DFT results

Compound  Symmetry  Case  measured  Method  Computed band gap [eV]
YOCl  P4/nmm  (101) surface, 9.9 Å film  -  HSE06@PBE  5.87
ordered Ga0.2Al0.8Sb(11-20) surface  R3m  film 8.7 angstroms in thickness  Ga0.2Al0.8Sb (alloy, F-43m): band gap 1.49 eV (300 K, cast ingot, p-type 8.6e17 to 2.8e18 cm-3, optical)  BLYP+D3  0.94
B3 MgSe  -  -  band gap 4.05 eV (zinc blende, 300 K)  DFT (PBE)  2.54
Al4CoNiRh2  P4/mmm  -  -  DFT-LDA  0.00
AlNbO4  Cmmm  -  -  r2SCAN meta-GGA  1.85
TiW(100) surface  Cmmm  film 4.7 angstroms in thickness  -  DFT (PBEsol)  0.00
Si  -  -  band gap 1.1 eV (diamond structure, 0 K)  PBE0  1.94
ordered Ge1.5Sn1.5N4  Pm  -  -  PBE+D2  0.57
AlGa3N4  Amm2  -  Al0.25Ga0.75N (alloy): optical gap 4.2 eV (film, nanostructure, 10 K, approximate absorption edge, waveguide layer in GaN quantum dot heterostructure, photoluminescence excitation)  DFT (PBE)  1.93
F4Sn  I4/mmm  2D slab, thickness of 2 layers  -  DFT-LDA  3.62
S4TiV  P2/m  -  -  LDA (VWN)  0.00
Al3AsPSb  P3m1  -  -  HSE06+D3(BJ)  1.28
K2O3Pb  Cmcm  -  -  DFT-LDA  1.09
NiPtZn2  -  thin film exposing the (110) face, film thickness ca. 9 Å, Miller indices {101} in the underlying tetragonal lattice, Pd substitution at the outermost Ni positions  -  DFT (PBE)  0.00
AlSb  R-3m  -  AlSb (phase not stated): band gap 1.6 eV (indirect, conduction minimum at X)  DFT-LDA  0.00
PbBr2  -  sheet  -  HSE06@PBE  3.54
orthorhombic MgSiN2  Pna21  (100) surface, 13.2 Å film  bulk MgSiN2 (Pna21): band gap 5.6 eV (X-ray emission and absorption)  HSE06@PBE  3.56
ordered Mg0.25Zn0.75O(11-20) surface  R3m  film 6.4 angstroms in thickness  Mg0.25Zn0.75O (alloy, wurtzite, P63mc): band gap 3.8 eV (film, 300 K, optical absorption)  HSEsol  3.28
As3Cs6In(010) surface  P2_1/m  film 12.9 angstroms in thickness  -  HSE06@PBE  0.73
xenotime O4PY  -  -  optical gap 8.55 eV (powder, 7 K, exciton peak in VUV luminescence excitation spectrum)  r2SCAN meta-GGA  6.59
1T-SSeSn  -  2D slab, thickness of 3 layers  SSeSn (alloy, P-3m1): band gap 1.59 eV (nanostructure, diffuse reflectance)  r2SCAN+D3(BJ)  0.94
t-O2Zr(100) surface  -  film 9.1 angstroms in thickness  bulk O2Zr (tetragonal, P42/nmc): band gap 5.8 eV  r2SCAN meta-GGA  3.33
fluorite-type H2Sc(110) surface  -  film 10.0 angstroms in thickness  -  DFT (PBEsol)  0.00
CoCu  P-6m2  (11-20) surface, 12.3 Å film  -  DFT (PBEsol)  0.00